First-principles data

CuNi (space group No. 156); WC; near-Fermi-level density of states (DOS, window half-width ≈ 0.2 eV): 1.143 states/eV per atom; avg. Fermi velocity vF: 2.517 10⁵ m/s; spin polarisation near the Fermi level: -60.35 %; maximum local spin moment: 0.439 μB
CdMg7S6Se2 (space group P3m1), +2% biaxial strain in the (0001) plane; HSE06+BSE; BSE refractive index at 589 nm: 2.295
CoNiPt10 (space group No. 10); PET-OMat-S (machine-learned potential) (remark: not the ground state; without LO-TO splitting); highest phonon wavenumber at q = 0 (without LO–TO splitting): 197 1/cm
Co3Sn2S2 (space group R-3m), -1.5% biaxial strain in the (10-10) plane; vdW-DF2; magnetic moment: 0.14 Bohr magnetons per atom; vs expt.: unstrained Co3Sn2S2 (R-3m): saturation moment per atom = 0.1243 μB (powder, magnetisation)
GaSeS (space group Pmna); r2SCAN; average volume per atom: 24.4 Å³ per atom
Li4SSe3Te4Y4 (space group No. 6); PBEsol; enthalpy of formation: -1.47 eV per atom
Fe5Pt3 (space group No. 119), under an applied pressure of 6 GPa; r2SCAN; magnetic moment: 1.95 Bohr magnetons per atom
Fe7Ni (space group No. 47); EAM (force field); G_VRH: 77.07 GPa; Hill Young's modulus EH: 203.9 GPa; Poisson's ratio (Voigt–Reuss–Hill average): 0.323; polycrystalline longitudinal elastic wave velocity vl: 6.012 km/s; transverse acoustic velocity vT in polycrystalline form: 3.076 km/s; Debye temperature from elastic wave velocities: 455.1 K
Cl4I2K2Se (space group No. 139); LDA; enthalpy of formation: -1.21 eV per atom
C8H16N2O8S2 (space group P-1); HISS (remark: doubtful); hole conductivity effective mass (directional harmonic mean): 7.944 m_0
As4Te3 (space group R-3m), +1.6% biaxial strain in the (0001) plane; r2SCAN; near-Fermi-level density of states (DOS, window half-width ≈ 0.2 eV): 0.066 states/eV per atom; elastic strain energy: 3.576 meV/atom; mean in-plane stress σ∥ (positive = tensile): 1.360 GPa
Co3AuIn5Sn3 (space group Cm); r2SCAN; average nearest-neighbor distance at the 8-coordinate Co site: 2.672 Å
Bi2CdGe2 (space group No. 139); HSE06; computed bandgap: 0.00 eV
O6SeY2 (space group No. 121); r2SCAN; average volume per atom: 13.5 Å³ per atom
Mn3W4 (space group No. 166); PBEsol; enthalpy of formation: 0.14 eV per atom
CoCr3 (space group No. 223); MS-PBEl; near-Fermi-level density of states (DOS, window half-width ≈ 0.2 eV): 1.018 states/eV per atom; spin polarisation near the Fermi level: -3.98 %; maximum local spin moment: 1.209 μB
FeIr4Ru (space group No. 47); LDA; near-Fermi-level density of states (DOS, window half-width ≈ 0.2 eV): 1.003 states/eV per atom; spin polarisation near the Fermi level: -1.66 %; maximum local spin moment: 1.527 μB; local orbital moment on the most magnetic species: 0.087 μB
N2Sc3Y3Zn2 (space group No. 166); PET-OMat-S (machine-learned potential); average volume per atom: 19.4 Å³ per atom
AuNi3O (space group No. 221); PBEsol; near-Fermi-level density of states (DOS, window half-width ≈ 0.2 eV): 1.117 states/eV per atom; G_VRH: 54.34 GPa; Hill Young's modulus EH: 150.1 GPa; C11: 308.4 GPa; C12: 160.9 GPa; C44: 44.22 GPa
LiNbO3-type GeO3Zn; LDA; average volume per atom: 9.4 Å³ per atom
CGeSi2 (space group No. 26), under biaxial strain of -0.5% in the (100) plane; GFN1-xTB (tight binding); elastic strain energy: 0.666 meV/atom; mean in-plane stress σ∥ (positive = tensile): -1.335 GPa
CuMnP2Y (space group No. 119); PBEsol (remark: not the ground state); lattice parameter a: 3.804 Å; lattice parameter c: 9.906 Å; mass density: 6.239 g/cm³; mean nearest-neighbour distance: 2.419 Å
Ca2Se4Sn (space group No. 65); evGW@r2SCAN; computed direct gap Eg,dir: 1.879 eV; optical transition energy (median): 6.747 eV
S5Te3V2W2 (space group No. 6), under biaxial strain of -1.5% in the (100) plane; PBEsol+DMFT; largest screened d-shell local moment in the paramagnetic phase: 0.438 μB; max. instantaneous d moment: 1.882 μB; quasiparticle mass renormalisation: 1.253